Calculated properties

With GFN1-xTB (tight binding), we obtain for As5 B6 Sb1 in Cm, monoclinic a cell volume per atom of 13.6 Å3/atom.
With r2SCAN meta-GGA, we obtain for Bi2 Fe1 O6 Ti1 in R-3, rhombohedral a cell volume per atom of 12.5 Å3/atom.
With r2SCAN meta-GGA, we obtain for Al5 Sb3 Se3 in Pmm2, orthorhombic (under uniaxial strain of +1.6% in the [010] direction) a cell volume per atom of 28.7 Å3/atom.
With r2SCAN meta-GGA, we obtain for MnNi2Al3 in P4/mmm (remark: not the ground state; doubtful) a cell volume per atom of 12.4 Å3/atom.
Calculations on In4AlPSb4 in Imm2 with DFT (PBEsol) yield a cell volume per atom of 31.3 Å3/atom.
Calculations on Ca2 Co1 Ni3 in C2/m, monoclinic (under uniaxial strain of +3.6% in the [010] direction) with SevenNet-0 (machine-learned potential) yield a cell volume per atom of 15.7 Å3/atom.
With r²SCAN+D3(BJ), we obtain for C$_{2}$H$_{6}$Zn in P2$_{1}$/c, monoclinic (under 2 GPa pressure) a cell volume per atom of 8.1 Å3/atom.
With r2SCAN meta-GGA, we obtain for Mo4 Ti5 in P-3m1, trigonal (under biaxial strain of +2.4% in the (10-10) plane) a cell volume per atom of 16.3 Å3/atom.
With DFT (PBEsol), we obtain for Sr2Fe3O5 in Cmmm (spins ferromagnetic) a cell volume per atom of 12.9 Å3/atom.
Calculations on Al1 Co1 Cu10 in P-62m, hexagonal with DFT (PBEsol) yield a cell volume per atom of 11.5 Å3/atom.
Calculations on Bi1 Li9 Sb2 in Immm, orthorhombic (under biaxial strain of -1.5% in the (001) plane) with r2SCAN meta-GGA yield a cell volume per atom of 17.4 Å3/atom.
With DFT (PBEsol), we obtain for Al5 Ta1 W2 in P4/mmm, tetragonal a cell volume per atom of 15.4 Å3/atom.
With PET-OMAD-S+D3(BJ) (machine-learned potential), we obtain for C$_{5}$H$_{14}$ClN$_{3}$ in P2$_{1}$/c, monoclinic (under 4 GPa pressure) a cell volume per atom of 6.9 Å3/atom. As measured, C5H14ClN3 (P21/c) at ambient pressure has a volume of 8.96 Å³/atom (143 K, diffraction).
With DFT (PBEsol), we obtain for W (wolfram) in Fm-3m, cubic a cell volume per atom of 16.0 Å3/atom. Experiment gives W (Im-3m) a volume of 15.85 Å³/atom (298 K, diffraction).
With optPBE-vdW, we obtain for Al5 As3 N1 P1 in R3m, rhombohedral a cell volume per atom of 20.4 Å3/atom.
Calculations on Mn2 N3 Sr1 in Cmcm, orthorhombic (under biaxial strain of -0.75% in the (010) plane) with MACE-MPA-0 (machine-learned potential) yield a cell volume per atom of 13.5 Å3/atom.
With DFT (PBEsol), we obtain for K1 O2 V1 in C2/m, monoclinic a cell volume per atom of 11.8 Å3/atom.
Calculations on Al2 Cl2 S1 Se1 in Pm, monoclinic (under uniaxial strain of -2.4% in the [010] direction) with r²SCAN+D3(BJ) yield a cell volume per atom of 24.0 Å3/atom.
Calculations on Al1 S3 Ti1 in Pnma, orthorhombic with r2SCAN meta-GGA yield a cell volume per atom of 17.1 Å3/atom.
Calculations on S2 Se1 Y4 in R-3m, rhombohedral with DFT (PBEsol) yield a cell volume per atom of 23.2 Å3/atom.
With r2SCAN meta-GGA, we obtain for Cr6 Fe7 in R-3m, rhombohedral (under biaxial strain of +1% in the (0001) plane) a cell volume per atom of 13.0 Å3/atom.
With DFT-LDA, we obtain for Cd1 Pb1 S4 Sn2 in P2/m, monoclinic a cell volume per atom of 22.8 Å3/atom.
With SevenNet-0 (machine-learned potential), we obtain for Cs2 F5 Nb1 O1 Rb1 in I4mm, tetragonal a cell volume per atom of 21.7 Å3/atom.
Calculations on AgAlS2 in P3m1 (+1% uniaxial strain along [11-20]) with PET-OMat-S (machine-learned potential) (remark: doubtful: this method may have relaxed the cell to another structure than the given one) yield a cell volume per atom of 19.0 Å3/atom. In experiments on unstrained AgAlS2 (P3m1), the volume is 18.14 Å³/atom (diffraction).